Computed values

compound; symmetry; case; experiment; theory; result
Ge₅Si; Imm2, orthorhombic; (001) biaxial strain, ε = -0.75%; -; PET-OMAD-S (machine-learned potential); lowest q = 0 optical phonon frequency ν_opt (minus sign if imaginary) 76.46 cm-1
aluminum phosphate; I4̄, tetragonal; -; -; GLLB-SC; electron band mass 0.61 m0
H₂CoSeO₅; C2/c, monoclinic; -; -; DFT-PBE; "shortest center-to-vertex distance in the H coordination polyhedron 1.000 Å; largest H–ligand distance in the first coordination shell 1.000 Å"
ordered Mg₀.₅Zn₀.₅WO₄; P2, monoclinic; +1.2% uniaxial strain parallel to [001]; -; DFT-PBE; electron band mass 1.94 m0
TaGa3; I4/mmm; -; -; rev-vdW-DF2; "density of electronic states g(E) within roughly 0.2 eV on either side of the Fermi level 0.237 states/eV per atom; average v_F 4.428 10⁵ m/s"
2H-silver; -; (0001) biaxial strain, ε = -2.4%; unstrained Ag (Fm-3m): band gap = 0 eV (a metal, no gap); DFT-PBEsol; calculated band gap E_g 0.00 eV
Cd3ZnTe2Se2; Pm; -; -; DFT-HSE06; calculated direct gap E_g,dir 1.381 eV
high quartz (silica); -; (0001) biaxial strain, ε = +2.4%; SiO2 (amorphous): electron mass = 0.5 m_e (film, tunnelling effective mass, thermally grown thin oxide, Fowler-Nordheim tunnelling); DFT-PBEsol; electron band mass 0.52 m0